Computed values

- C₃TaW₂(112̄0) slab (P6̄m2), film 5.9 angstroms in thickness: r²SCAN density of states within about 0.2 eV of the Fermi level 0.535 states/eV per atom
- ordered GeS₀.₅Se₀.₅ (P2₁/m), nanosheet, number of layers: 1: WC (remark: doubtful) ionization potential 4.93 eV [observed: GeS0.5Se0.5 (alloy, Pnma): ionisation energy 5.6 eV (XPS)]